- Sr2AlGe3 in Pnma, #62: DFT (r2SCAN) volume 25.7 Å³/atom
- CaSnO3 in R-3, #148: rev-vdW-DF2 formation energy -2.43 eV/atom
- ordered Hg0.5Cd0.5S in Pna21, #33: hybrid DFT (HSE06) calculated least direct gap 1.29 eV, density 6.08 g/cm³, energy above competing phases 2 meV/atom
- NaCaMnO4 in Cmcm, #63: r²SCAN+U formation energy -2.19 eV/atom
- Sb4Te3 in R-3m, #166: optB86b-vdW volume 32.1 Å³/atom; vs measured: volume = 31.50 Å³/atom (293 K, diffraction)
- AgZnGaTe3 in Cm, #8: an independent-particle absorption spectrum (r²SCAN, shifted to HSE06's gap) calculated height of the onset of absorption above the band gap 0.21 eV, birefringence at 589 nm 0.492, refractive index at 589 nm 3.28
- CsNb2S4 in Pnnm: r²SCAN+rVV10 density 4.31 g/cm³, energy above competing phases 39 meV/atom, cohesive energy 5.23 eV/atom, states at Fermi level 0.38 per eV per atom
- Ti3P(001) surface in P42/n, #86: DFT (r2SCAN) work function 3.87 eV